compound & symmetry & case & method & remark & result & measured \\
\hline
PbBi$_{2}$S$_{4}$ & No. 166 & - & hybrid DFT (HSE06) & - & calculated E$_{g}$ (direct) 1.368 eV & - \\
Cu$_{2}$Si & No. 166 & - & DFT (PBEsol) & - & ρ$_{0λ}$ within the basal plane 8.777 10⁻¹⁶ Ω m²; c-axis resistivity–mean free path product 10.83 10⁻¹⁶ Ω m²; ν (Hill average) 0.404; isotropic aggregate V$_{P}$ 5.190 km/s; transverse sound velocity v$_{t}$ of the polycrystalline aggregate 2.086 km/s; Debye temperature from elastic constants 301.1 K & - \\
V$_{2}$MoCr & No. 216 & -1.5% biaxial strain parallel to (001) & DFT-LDA & - & mean atomic volume 12.5 Å³/atom & - \\
NaLiLaScTe$_{4}$ & No. 10 & - & DFT (PBEsol) & - & isotropic aggregate V$_{P}$ 3.396 km/s; transverse sound velocity v$_{t}$ of the polycrystalline aggregate 1.942 km/s; Debye temperature from elastic constants 209.1 K & - \\
ZnAlInO$_{4}$ & No. 74 & - & DFT (PBEsol) & - & bulk modulus B 167 GPa & - \\
LiGaC & No. 216 & - & WC & - & calculated bandgap energy 0.93 eV & - \\
In$_{2}$AlGaSe$_{4}$ & No. 1 & biaxially strained by +1.6% in the (001) plane, cell otherwise fixed & hybrid DFT (HSE06) & - & calculated bandgap energy 0.94 eV & - \\
RbNaTeI$_{6}$ & No. 149 & - & DFT (PBEsol) & without LO-TO splitting & top zone-centre optical mode 171 cm-1 & - \\
WCu$_{4}$Al$_{3}$ & No. 123 & - & DFT (r2SCAN) & doubtful & phonon contribution to the basal-plane electrical resistivity at 300 K 17.30 μΩ·cm; phonon resistivity ρ$_{ph}$ parallel to c at T = 300 K 27.03 μΩ·cm; EPC constant λ 0.482; 300 K electron mean free path 12.49 nm & - \\
BaZrO3 & I4/mcm & -1.5% biaxial strain in the (001) plane & rigid-ion Morse (force field) & doubtful & mean atomic volume 14.4 Å³/atom & unstrained BaZrO3 (Pm-3m): volume 14.73 Å³/atom (diffraction) \\
La$_{2}$Au$_{4}$ZnCd$_{3}$ & No. 21 & - & DFT-LDA & - & electronic density of states near the Fermi level (within about 0.4 eV) 0.531 states/eV per atom & - \\
PbB$_{2}$ZrS$_{3}$O$_{3}$ & No. 1 & - & PBE0-1/3 & - & calculated E$_{g}$ (direct) 4.832 eV & - \\
Be$_{2}$Hg$_{4}$TeSe$_{5}$ & No. 8 & biaxially strained by -4.5% in the (001) plane, cell otherwise fixed & PBE0 & - & calculated E$_{g}$ (direct) 1.841 eV & - \\
LiNi$_{2}$Si & No. 225 & - & HSE12s+SOC & - & calculated bandgap energy 0.00 eV & - \\
InNi$_{2}$Si$_{2}$ & No. 139 & - & DFT (r2SCAN) & - & D$_{calc}$ 6.523 g/cc; mean nearest-neighbour (NN) spacing 2.448 angstrom; unit-cell edge length a 3.989 angstrom; length of lattice vector c 9.229 angstrom; mean bond length between the In site and its 16 nearest neighbours 3.051 angstrom & - \\
CdBeSe$_{2}$ & No. 8 & - & DFT (PBEsol) & - & hole conductivity effective mass (directional harmonic mean) 0.314 m_e; Hill shear modulus 27.75 GPa; polycrystalline Young's modulus (Hill) 72.58 GPa; ν (Hill average) 0.308; isotropic aggregate V$_{P}$ 4.342 km/s & - \\
KGaSn & No. 194 & - & DFT (PBEsol) & - & ΔE$_{f}$ -0.20 eV atom⁻¹ & - \\
Ni$_{2}$B & No. 194 & at the lattice parameters of Pt$_{2}$B & hybrid DFT (HSE06) & - & lowest zone-center optical phonon frequency (negative if imaginary) -60.01 cm-1 & - \\
ZrTiGe$_{2}$O$_{8}$ & No. 21 & - & PET-MAD-S 1.6 (machine-learned potential) & - & mean atomic volume 11.7 Å³/atom & - \\
CaMg$_{2}$H$_{6}$ & No. 123 & +2.4% biaxial strain parallel to (110) & TASK & - & calculated E$_{g}$ (direct) 4.200 eV & - \\
CsTlIn$_{2}$Cl$_{4}$ & No. 10 & - & DFT (PBEsol) & without LO-TO splitting & top zone-centre optical mode 157 cm-1 & - \\
BN & No. 187 & -1.5% strain applied along the [1$\bar{1}$00] axis & r²SCANh & - & calculated bandgap energy 5.64 eV & unstrained BN (P-6m2): optical gap 6.04 eV (deep-UV cryogenic micro-photoluminescence of the exciton) \\
MgZrO$_{3}$ & No. 161 & - & DFT (PBEsol) & - & calculated bandgap energy 4.77 eV & - \\
SrPdO$_{3}$ & No. 182 & - & DFT (r2SCAN) & - & total (electronic + ionic) dielectric constant 11.0 & - \\
CaSc$_{2}$Ir$_{3}$ & No. 123 & - & optB88-vdW & doubtful: it includes the strain energy of another functional's geometry & ΔE$_{f}$ -0.88 eV atom⁻¹ & - \\
MgGeO$_{3}$ & No. 51 & - & rev-vdW-DF2 & - & transverse sound velocity v$_{t}$ of the polycrystalline aggregate 3.006 km/s; Debye temperature from elastic constants 441.3 K & MgGeO3 (ilmenite structure, R-3): transverse speed of sound 4.21 km/s (polycrystal) \\
ordered BaSe$_{0.25}$Te$_{0.75}$ & No. 47 & biaxially strained by -2.4% in the (001) plane, cell otherwise fixed & r²SCAN+D4 & without LO-TO splitting & top zone-centre optical mode 130 cm-1 & - \\
ScRhZn$_{4}$ & No. 216 & - & DFT-LDA & doubtful: it includes the strain energy of another functional's geometry & ΔE$_{f}$ -0.52 eV atom⁻¹ & - \\
Pd$_{2}$Cu$_{3}$In$_{3}$ & No. 189 & - & hybrid DFT (HSE06) & - & electronic density of states near the Fermi level (within about 0.2 eV) 0.153 states/eV per atom; Hill shear modulus 38.51 GPa; polycrystalline Young's modulus (Hill) 103.1 GPa; elastic constant C$_{11}$ 144.5 GPa; elastic constant C$_{12}$ 87.85 GPa; elastic constant C$_{13}$ 90.85 GPa & - \\
Sc$_{3}$PtRh$_{2}$Ga$_{3}$ & No. 189 & - & DFT (r2SCAN) & - & D$_{calc}$ 8.108 g/cc; mean nearest-neighbour (NN) spacing 2.663 angstrom; unit-cell edge length a 7.084 angstrom; length of lattice vector c 3.510 angstrom; mean bond length between the Pt site and its 9 nearest neighbours 2.678 angstrom & - \\
NbWTa$_{2}$Si$_{4}$ & No. 25 & - & optB88-vdW & - & electronic density of states near the Fermi level (within about 0.2 eV) 0.486 states/eV per atom & - \\
K3HCl2 & P-3m1 & +1.5% uniaxial strain along [11-20], other dimensions held & DFT (PBEsol) & - & E(ε) − E(0) 0.510 meV atom⁻¹; uniaxial stress σ (positive in tension) 0.385 GPa & - \\